First-principles data

Crystal	Space group	Case	Functional	Remark	Result	experiment
RbBr	Pm-3m	(110) surface, 11.2 Å film	LDA	-	ionisation energy 5.4 eV	-
rhombohedral Cd5Zn2S7	R3m	-	MACE-MPA-0 (machine-learned potential)	-	c44 14.04 GPa; Voigt-Reuss-Hill Poisson ratio ν_VRH 0.354	-
trigonal platinum(IV) sulfide (PtS2)	P-3m1	two-dimensional (2D) nanosheet, 1-layer-thick film	HSE06	-	ionisation energy 7.1 eV	-
trigonal ordered Mg0.5Zn0.5Se	P3m1	(11-20) surface plane, thickness t = 4.1 Å	PW91	doubtful: it includes the strain energy of another functional's geometry	surface formation energy 0.3 J m⁻²	-
hexagonal PrZn3Si2	P6/mmm	-	r2SCAN+D4	-	net spin moment 0.4 μ_B/atom	-
orthorhombic Al3InP2AsSb	Pmm2	-	PET-MAD-S 1.6+D3(BJ) (machine-learned potential)	-	formation enthalpy -0.4 eV per atom	-
rhombohedral ordered Mg0.8Cd0.2S	R3m	-	PBE	-	c13 36.14 GPa; c33 93.83 GPa; c44 16.71 GPa; Voigt-Reuss-Hill Poisson ratio ν_VRH 0.344; polycrystalline longitudinal sound velocity 5.584 km/s; aggregate shear-wave velocity VS 2.724 km/s	-
KYCdAs2	Cmc21	-	AM05	-	calculated energy band gap 0.7 eV	-
Ga3AlO6	R3	-	HSE06@PBE	-	calculated maximum gap around the Fermi energy 4.665 eV; calculated energy separation between the highest filled and lowest empty states 4.665 eV	Al0.5Ga1.5O3 (alloy, monoclinic beta, C2/m): band gap 5.15 eV (film, XPS energy loss onset)
rock-salt SnAs	Fm-3m	-	r2SCAN	doubtful	DOS near EF (about ±0.4 eV) 0.315 states/eV per atom	-
thortveitite-type cadmium pyroarsenate	-	(110) surface plane, thickness t = 5.5 Å	MACE-MPA-0+D3(BJ) (machine-learned potential)	-	surface formation energy 0.7 J m⁻²	-
monoclinic Au2Ni3Sn2	C2/m	(001) surface plane, thickness t = 5.0 Å	PBE	-	calculated energy band gap 0.0 eV	-
tetragonal Mg2SnSiN4	I-4	point defect V_Si^{×}, 32-atom simulation cell	PBE	-	net μ_spin per cell 4.001 Bohr magnetons	-
cubic double perovskite barium yttrium tantalate	-	(110) surface plane, thickness t = 9.0 Å	HSE06@PBE	-	CBM depth below vacuum 2.8 eV	-
B1 cadmium(II) oxide	-	-	CHGNet 0.3.0 (machine-learned potential)	-	VRH shear modulus G 33.87 GPa; isotropic Young's modulus in the Voigt–Reuss–Hill (VRH) scheme 91.66 GPa; c11 146.6 GPa; c12 82.81 GPa; c44 35.25 GPa; Voigt-Reuss-Hill Poisson ratio ν_VRH 0.353	-
monoclinic Sc4AlInN6	C2/m	-	PBEsol	-	average volume per atom 11 Å3/atom	-
wurtzite zinc sulphide	P63mc	-	LDA	-	calculated energy band gap 2.1 eV	band gap 3.91 eV (2H, 2 K, gap at Gamma)
orthorhombic GaScAl2O6	Imm2	-	HSE06	-	calculated maximum gap around the Fermi energy 4.486 eV; calculated energy separation between the highest filled and lowest empty states 4.486 eV	-
orthorhombic ordered Ta0.5Nb0.5P	Imm2	(100) surface plane, thickness t = 10.0 Å	PBE	-	workfunction 4.0 eV	-
GeBi2Te4	-	two-dimensional (2D) nanosheet	r2SCAN	doubtful	CBM depth below vacuum 4.2 eV	-
monoclinic Mg2CdC3N6	C2/m	-	PBEsol	-	crystallographic density Dx 3.368 g/cc; average distance from each atom to its closest neighbor 1.487 Å; unit-cell parameter a 5.791 Å; lattice parameter b 10.04 Å; lattice parameter c 5.126 Å; conventional unit cell angle β 111.5 degrees	-
B20 chromium monosilicide	-	(001) surface plane, thickness t = 6.8 Å	PET-OMat-S (machine-learned potential)	-	surface formation energy 2.2 J m⁻²	-
rhombohedral InGa2Al2Sb5	R3m	(11-20) surface plane, thickness t = 8.9 Å	r2SCAN	doubtful: it includes the strain energy of another functional's geometry	surface formation energy 0.5 J m⁻²	-
FeCo3	C2/c	(001) surface, 8.1 Å film	AM05	-	net spin moment 1.8 μ_B/atom	-